hybrid DFT (HSE06) run on InAlB2O6 (R-3) finished: wavenumber of the lowest optical phonon at the Γ point = 199 cm-1, maximum phonon frequency ω_max at the Gamma point (no NAC) = 1277 cm-1
DFT (r2SCAN) run on eta-Zn3Zr3O finished: ρ_calc = 7.32 g/cc, energy above the convex hull of competing phases = 14 meV/atom, crystal binding energy relative to isolated atoms = 4.54 eV per atom, total density of states (TDOS) at EF = 0.60 per eV per atom
r²SCAN+rVV10 run on AgTe3 (Im-3m) finished: plasma energy (minimum over polarisation directions) = 6.81 eV, ratio of the second-largest to the largest principal plasma energy = 1, α_sol (flat surface) = 18 %, light transmittance τv of a layer of thickness 10 nm under daylight illumination = 54 %, quasi-static Q_LSPR (−ε1/ε2) at 633 nm = 3.85, reflectance (633 nm) = 89 %
r²SCAN+rVV10 run on LuLiTeS (P3m1) finished: ρ_calc = 5.63 g/cc, energy above the convex hull of competing phases = 54 meV/atom, crystal binding energy relative to isolated atoms = 4.68 eV per atom
DFT (r2SCAN) run on CuSbAs2 (I-42d) finished: average volume per atom = 24 Å^3/atom
r²SCAN+U run on Cr2GeTeO8 (Cmmm) finished: mean free path at which the normalized cumulative κph reaches 0.5 at 300 K in r²SCAN+U BTE calculations = 99.2 nm, r2SCAN+U BTE 4ph share of heat-carrying phonon scattering at T = 300 K = 3.0 %
DFT (r2SCAN) run on VTiP (Pnma), (210) surface plane finished: surface energy per unit area = 2.1 J/m²
r²SCAN+rVV10 run on Sn2As2Te5 (Cm) finished: formation enthalpy = -0.1 eV per atom
a fit to the RPA's screening (on r²SCAN's bands) run on ordered Cd0.75Zn0.25S (P-43m) finished: inverse screening length μ = 1.24 Å⁻¹
DFT (r2SCAN) run on PtCoSc4 (I422), (111) surface plane finished: work function Φ = 3.2 eV
DFT (r2SCAN) run on K2Te2 (P6_3/mmc) finished: average volume per atom = 42 Å^3/atom [measured: volume = 42.70 Å³/atom (diffraction)]
r²SCAN+rVV10 run on Ga2GeO5 (P2_1/c), (110) surface plane finished: surface energy per unit area = 0.8 J/m²